DFT results

- ordered HfTa$_{1.5}$Nb$_{0.5}$C$_{3}$ in Pm: r²SCAN formation energy -0.9 eV/atom
- MgZn$_{5}$O$_{6}$ in Cm, uniaxial [001] strain of +1.2%: PBE volume 12 Å³/atom
- germanium(IV) nitride (Ge$_{3}$N$_{4}$) in I$\bar{4}$3d, +1.5% (111) biaxial strain: PET-OMAD-S (machine-learned potential) volume 12 Å³/atom
- magnesium sulphide (MgS) in P6$_{3}$mc, -1.2% (0001) biaxial strain: PET-OMAD-S+D3(BJ) (machine-learned potential) energy relative to the unstrained cell 1.714 meV/atom, mean in-plane stress, positive in tension -1.099 GPa
- ordered BaZr$_{0.5}$Ti$_{0.5}$O$_{3}$ in P4/mmm: r²SCAN (remark: doubtful) hole mass (harmonic mean over directions) 1.202 m_e
- Ga$_{8}$N$_{5}$P$_{3}$ in P3m1: PBE lattice constant a 3.467 Å, lattice constant c 22.86 Å, density 5.029 g/cm³, mean distance to the nearest neighbour 2.068 Å
- cubic rubidium hexabromostannate(IV): PBE electron effective mass 0.39 m_e
- Ag$_{3}$Cu$_{3}$Sn$_{2}$ in Pm, under biaxial strain of +1.5% in the (001) plane, other dimensions fixed: PBEsol mean distance to the nearest neighbour 2.701 Å, shortest distance from Sn to its first shell of neighbours 2.705 Å, longest distance from Sn to its first shell of neighbours 3.278 Å
- Ba2Ti2O5S in Pmm2: MACE-MPA-0 (machine-learned potential) (remark: without LO-TO splitting) highest zone-center phonon 720 cm-1
- VSe in Cmcm, +2% biaxial strain in the (001) plane: PBEsol largest spin moment on one atom 1.983 μB, energy relative to the unstrained cell 3.461 meV/atom, mean in-plane stress, positive in tension 1.632 GPa
- rocksalt lithium chloride in Fm$\bar{3}$m: PET-OMAD-S (machine-learned potential) (remark: doubtful: it includes the strain energy of another functional's geometry) formation energy -1.9 eV/atom [experiment: formation enthalpy -96 kcal/mol (NaCl structure, 298 K)]
- aluminium oxide (Al$_{2}$O$_{3}$) in Pna2$_{1}$, +1% (001) biaxial strain: PBEsol volume 9 Å³/atom [experiment: unstrained Al2O3 (Pna21): volume 8.97 Å³/atom (diffraction)]
- ordered Co$_{2}$Hf$_{0.5}$Zr$_{0.5}$Si$_{2}$ in Cmmm, at a pressure of 5 GPa: PW91 density of states within about 0.2 eV of the Fermi level 0.512 states/eV per atom
- Sn$_{2}$CSi in P3m1, uniaxial [0001] strain of +2.4%: PBEsol density of states within about 0.2 eV of the Fermi level 0.221 states/eV per atom, mean Fermi velocity 4.383 10⁵ m/s, energy relative to the unstrained cell 5.651 meV/atom, uniaxial stress, positive in tension 3.560 GPa
- Zr2WVO8 in Cmmm, -0.5% biaxial strain in the (001) plane: HSE06 magnetic moment 0.2 μB/atom
- ordered Ca$_{0.5}$Sr$_{0.5}$SnO$_{3}$ in Amm2: PBEsol formation energy -2.3 eV/atom
- LiRuIn$_{2}$ in Fm$\bar{3}$m: PBEsol volume 17 Å³/atom [experiment: volume 16.69 Å³/atom (diffraction)]
- NaLiNbO2 in Cm: PET-OMat-S (machine-learned potential) shear modulus (Hill average) 34.67 GPa, Young's modulus (Hill average) 89.66 GPa, highest zone-centre vibration of the computed cell 544.2 cm⁻¹, Poisson's ratio (Hill average) 0.293, longitudinal speed of sound in a polycrystal 5.470 km/s, transverse speed of sound in a polycrystal 2.959 km/s
- wurtzite CdSe in P63mc, -1% uniaxial strain along [0001]: LDA energy relative to the unstrained cell 0.590 meV/atom, uniaxial stress, positive in tension -0.638 GPa
- Mn$_{3}$Fe$_{3}$Cd$_{2}$ in P$\bar{6}$m2: PBEsol density of states within about 0.2 eV of the Fermi level 1.262 states/eV per atom, spin polarisation near the Fermi level 45.61 %, largest spin moment on one atom 1.912 μB
- L21 MgNi$_{2}$Sn: WC volume 14 Å³/atom [experiment: volume 14.17 Å³/atom (diffraction)]
- MgNiCr$_{4}$O$_{8}$ in F$\bar{4}$3m: BLYP magnetic moment 0.9 μB/atom
- ordered GaP$_{0.5}$As$_{0.5}$ in P$\bar{4}$m2, -0.5% (100) biaxial strain: HSE06@PBE computed smallest direct gap 2.003 eV [experiment: GaP0.5As0.5 (alloy, F-43m): smallest direct gap 2.04 eV (polycrystal, 1e+17 carriers per cm³, 300 K, electroreflectance)]
- Cd$_{3}$Ga$_{2}$O$_{6}$ in R3m: PBE (remark: doubtful: it includes the strain energy of another functional's geometry) formation energy -1.3 eV/atom